Computed values

Crystal; Space group; Case; Theory; Remark; Volume per atom [A^3/atom]; observed
cubic perovskite SrCoO3; Pm-3m; +1% biaxial strain in the (111) plane; SevenNet-l3i5 (machine-learned potential); -; 11.7; unstrained SrCoO3 (Pm-3m): volume = 11.23 Å³/atom (diffraction)
monoclinic SiMo4Ge7; Pm; +1% biaxial strain in the (001) plane; PBEsol; -; 15.5; -
trigonal In3P2As; P3m1; -2% biaxial strain in the (0001) plane; SevenNet-0 (machine-learned potential); -; 26.7; -
CdZnSeTe; R3m; -; PBEsol; -; 28.1; -
orthorhombic PtNiGe2; Pmn21; +1% biaxial strain in the (001) plane; PBEsol; -; 14.9; -
trigonal LaAlTe3; P3m1; -; MACE-MPA-0+D3(BJ) (machine-learned potential); -; 34.7; -
cubic SnZrO3; Pm-3m; -; r²SCAN; -; 14.3; -
CoNiRuSi6; Imm2; -; PET-OMat-S (machine-learned potential); -; 13.8; -
CsCl-type PdMg; -; -; PBEsol; -; 15.6; volume = 15.19 Å³/atom (diffraction)
Cd2Ta2O7; Fd-3m; -; PBEsol; -; 12.8; volume = 12.71 Å³/atom (diffraction)
Sr2TiSnO6; I4/m; +1.6% uniaxial strain along [100]; MACE-MPA-0 (machine-learned potential); -; 13.0; -
monoclinic Ga2PAs; Pm; -; PBE; -; 22.6; -
InGaAl2P4; Pm; -; GFN1-xTB (tight binding); -; 22.7; -
orthorhombic Hf2VMoSi4; Pmmm; -; PBE; -; 15.6; -
face-centered cubic ruthenium; -; -; GFN1-xTB (tight binding); -; 14.0; Ru (P63/mmc): volume = 13.57 Å³/atom (diffraction)
tetragonal Cd2SSe; P-4m2; -; MACE-MPA-0 (machine-learned potential); -; 28.2; -
monoclinic cadmium metastannate; C2/m; +2% biaxial strain in the (010) plane; PBEsol; -; 14.4; -
simple cubic tin; -; -; PBE+D3(BJ); -; 28.2; Sn (I41/amd): volume = 27.06 Å³/atom (298 K, diffraction)
orthorhombic InBAsSb; Pmm2; -; PBE; -; 23.7; -
TaNb2VO10; Pm; -; PET-OMAD-S+D3(BJ) (machine-learned potential); -; 11.3; -
tetragonal MnFeCo3Ni3; P4mm; -; CHGNet 0.3.0 (machine-learned potential); -; 10.9; -
orthorhombic BC2P; P2221; -1.2% uniaxial strain along [100]; SevenNet-0 (machine-learned potential); doubtful: it relaxed to a cell whose proportions differ from the given one's by over 8%; 8.1; -
orthorhombic CuAsF4; Cmmm; at 9 GPa; PBEsol; -; 12.1; -
Sr2HfFeO6; Fm-3m; no spin; PBE; -; 12.3; -